Sr3V2O8 (R-3m), Na substituting for Sr (10-fold site), 1 in 6 | HSE (remark: doubtful: it includes the strain energy of another functional's geometry) | ΔE$_{sub}$ 5.90 eV
TiTaSi (P4/nmm), (101) surface, 9.6 Å film | DFT-LDA (remark: doubtful: it includes the strain energy of another functional's geometry) | surface energy 3.21 J/m^2
cubic PtCoSi (No. 216), neutral Co vacancy ($\mathrm{V_{Co}}$), 24-atom cell, from the pure elements | r²SCAN | energy of formation 0.85 eV
YSeF (P63/mmc), I substituting for Se, 1 in 8 | HSE | calculated highest occupied to lowest unoccupied eigenvalue gap 0.000 eV
tetragonal barium manganese tungstate (No. 139) | HSE (remark: not the ground state) | calculated highest occupied to lowest unoccupied eigenvalue gap 2.199 eV | max. atomic spin moment m$_s$ 4.387 Bohr magnetons; vs measured: Ba2MnWO6 (Fm-3m): ordered moment = 4.5 μB (for Mn, give or take 0.1, at 2 K, by neutron diffraction, on a powder)
orthorhombic VTaGe (No. 74) | r²SCAN | mean density of states in a window of roughly ±0.4 eV centred on E$_F$ 0.667 states/eV per atom | shear modulus (VRH average) 96.13 GPa | isotropic Young's modulus in the Voigt–Reuss–Hill (VRH) scheme 249.0 GPa | Poisson's ratio (Hill) 0.295 | longitudinal acoustic velocity (polycrystalline average) 5.424 km s⁻¹ | polycrystalline transverse sound velocity 2.924 km s⁻¹
4Ha-niobium diselenide, Al-for-Nb substitution ($\mathrm{Al_{Nb}}$) (site 3 of 3), 1 in 12 | HSE06+D3(BJ) | ΔE$_{sub}$ 2.47 eV
tetragonal PdHf$_2$Ge$_2$ (No. 127) | HSE (remark: doubtful: it includes the strain energy of another functional's geometry) | formation enthalpy -0.79 eV atom⁻¹
monoclinic Sn$_2$GaIn$_6$ (No. 12) | GGA-PBEsol | min. internuclear distance 3.041 Å
orthorhombic Sn$_4$AuAg$_3$ (No. 64) | GGA-PBEsol | mean density of states in a window of roughly ±0.4 eV centred on E$_F$ 0.350 states/eV per atom | enthalpy of mixing ΔH$_{mix}$ from the P63/mmc end members AuSn and AgSn -5.149 meV per atom
PdNi6 (R-3m) | GGA-PBEsol | volume per atom 11.1 Å3/atom
Sr4MgZn3 (Pmm2), Hf substituting for Sr (next to 2 Mg and 5 Zn), 1 in 16 | MACE-MPA-0 (machine-learned potential) | ΔE$_{sub}$ 1.38 eV